Computed values

We ran PBEsol0 on Sc2Ge2Te5 [P-3m1, No. 164] (at p = 4 GPa) and found that its calculated lowest direct band-gap energy E_dir is 1.414 eV. We ran HSE06@PBE on Ga2TeSe [R3m, No. 160] (-1% biaxial strain parallel to (0001)) and found that its calculated lowest direct band-gap energy E_dir is 0.891 eV. Experimentally, GaTe0.5Se0.5 (alloy, monoclinic, C2/m) has a band gap of 1.8 eV (nanostructure, photoluminescence). We ran PW91 on Pb2HfZrO6 [R3m, No. 160] (at p = 6 GPa) and found that its calculated lowest direct band-gap energy E_dir is 2.954 eV. We ran r2SCAN+D3(BJ) on WMoS2Se2 [Pm, No. 6] (+1% biaxial strain parallel to (001)) and found that its calculated lowest direct band-gap energy E_dir is 1.168 eV. In the lab, WMoS2Se2 (alloy, P63/mmc) shows an optical gap of 1.74 eV (nanostructure, UV-Vis absorbance).